[hybrid DFT (HSE06)] A15 V3Pt (Pm-3n, no. 223), -0.75% uniaxial strain parallel to [110]: volume per atom = 13.5 Å3/atom [measured: unstrained V3Pt (Pm-3n): volume 13.95 Å³/atom (diffraction)]
[DFT (r2SCAN)] ordered Sc0.75Al0.25N (Pm-3m, no. 221), pressurized to 8 GPa: lowest optical phonon frequency at Γ (imaginary shown as negative) = -44.32 cm^-1
[HSEsol] Hf4IrAg (P4/mmm, no. 123): computed energy band gap = 0.00 eV
[DFT-PBEsol] Mg3BN3 (P63/mmc), +0.5% biaxial strain in the (11-20) plane: strain energy per atom = 0.318 meV/atom, average in-plane stress (tensile positive) = 0.922 GPa
[DFT (r2SCAN)] Li2AlIrO4 (P2/m, no. 10): static dielectric constant ε_0 = 17.4
[PET-OMat-S (machine-learned potential)] Ca2CdIn (P4/mmm): formation energy per atom = -0.43 eV atom⁻¹
[PET-OMat-S (machine-learned potential)] Ge3Si2C (P3m1), +0.8% biaxial strain in the (11-20) plane: strain energy per atom = 1.356 meV/atom, average in-plane stress (tensile positive) = 1.438 GPa
[DFT-PBEsol] NbW5 (P-1, no. 2): DOS within ~0.4 eV of E_F = 0.419 states/eV per atom, ω_max(Γ) of the simulation cell = 276.9 cm^-1
[SevenNet-0 (machine-learned potential)] Fe2B (C2/m, no. 12) (remark: without LO-TO splitting): highest optical phonon frequency at Γ = 615 cm^-1
[DFT (r2SCAN)] Mo4Ir3Pt (Fmm2, no. 42): lattice parameter along the a axis = 5.499 Å, lattice parameter b = 8.879 Å, cell parameter along the c axis = 9.705 Å, density = 16.20 g cm⁻³, ⟨d_NN⟩ = 2.718 Å
[DFT-PBEsol] NbNiSn (P63/mmc): elastic modulus C33 = 255.7 GPa, elastic modulus C44 = 80.86 GPa, isotropically averaged Drude plasma energy = 2.690 eV, intraband plasma frequency ω_p (E ∥ ab) = 2.414 eV, unscreened plasma frequency along c = 3.171 eV, orientation-averaged ρλ product = 17.56 10⁻¹⁶ Ω m²
[DFT (r2SCAN)] CsPN2 (Fd-3m, no. 227) (remark: doubtful): hole effective mass (harmonic mean over directions) = 0.699 m0
[WC] ordered Rb0.5K0.5CaAs (P4mm, no. 99): hole effective mass (harmonic mean over directions) = 0.969 m0
[hybrid DFT (HSE06)] V3Mo3Ge2Si (P-62m): formation energy per atom = -0.33 eV atom⁻¹
[GW (G0W0@HSE06)] CaY2TiO6 (R3, no. 146), fixed CaIn2TiO6 cell: computed energy band gap = 6.37 eV
[DFT-PBEsol] AgCuCdGeSeS3 (P1, no. 1): formation energy per atom = -0.37 eV atom⁻¹
[DFT-PBEsol] MoZr2N (Immm, no. 71): DOS within ~0.2 eV of E_F = 0.709 states/eV per atom, average Fermi velocity = 3.159 10⁵ m/s
[hybrid DFT (HSE06)] ScZr4Al (Cmmm, no. 65): formation energy per atom = -0.14 eV atom⁻¹
[hybrid DFT (HSE06)] RuPt7 (Fm-3m, no. 225): DOS within ~0.2 eV of E_F = 1.315 states/eV per atom
[hybrid DFT (HSE06)] FeCu4S4 (I-42m, no. 121), uniaxial ε_[001] = +3%, ε_⊥ = 0: DOS within ~0.2 eV of E_F = 0.278 states/eV per atom, spin polarization ratio near the Fermi energy = 90.58 %, maximum spin magnetic moment on a single atom = 3.627 Bohr magnetons, strain energy per atom = 4.612 meV/atom, uniaxial stress (tension positive) = 2.764 GPa
[LDA+SOC] Ni2Pt2Al (C2/m, no. 12): DOS within ~0.2 eV of E_F = 1.032 states/eV per atom
[PBEsol+D3] Ag3SO4F (P-43m, no. 215), -1% uniaxial strain parallel to [110]: computed energy band gap = 0.63 eV
[DFT (LDA)] TiF (R-3m), at 6 GPa: DOS within ~0.2 eV of E_F = 0.319 states/eV per atom, average Fermi velocity = 1.754 10⁵ m/s
[hybrid DFT (HSE06)] ScNbMoGa (P4mm, no. 99), (110) plane strained biaxially by +1%, remaining dimensions unchanged: DOS within ~0.2 eV of E_F = 0.505 states/eV per atom, average Fermi velocity = 4.178 10⁵ m/s, strain energy per atom = 2.817 meV/atom, average in-plane stress (tensile positive) = 2.559 GPa
[HISS] La2AlTe (P4/mmm, no. 123): computed energy band gap = 0.00 eV
[r2SCANh] SiSSe (Cmmm), at 8 GPa: computed energy band gap = 2.09 eV
[rev-vdW-DF2] Ge3S4Se2 (P3m1, no. 156): DOS within ~0.2 eV of E_F = 0.177 states/eV per atom
[hybrid DFT (HSE06)] TaP4 (C2/c, no. 15): DOS within ~0.2 eV of E_F = 0.285 states/eV per atom
[MACE-MPA-0 (machine-learned potential)] GeSn2C3 (P3m1): elastic modulus C44 = 51.27 GPa, Poisson's ratio (Hill) = 0.330, Vickers hardness predicted by an empirical model = 9.146 GPa, polycrystalline longitudinal elastic wave velocity v_l = 6.076 km s⁻¹, v_t (polycrystal) = 3.063 km s⁻¹, elastic-constant Debye temperature T_D = 416.1 K
[MS-PBEl] RbLiCdO2 (P3m1, no. 156) (remark: doubtful: the cell isn't fully relaxed): volume per atom = 16.2 Å3/atom
[HISS] SrSbAs2 (C2/m, no. 12): volume per atom = 28.4 Å3/atom
[DFT-PBEsol] MnNi7 (Fm-3m, no. 225): elastic modulus C44 = 152.3 GPa, maximum spin magnetic moment on a single atom = 3.154 Bohr magnetons, Poisson's ratio (Hill) = 0.286, polycrystalline longitudinal elastic wave velocity v_l = 6.312 km s⁻¹, v_t (polycrystal) = 3.457 km s⁻¹, elastic-constant Debye temperature T_D = 522.0 K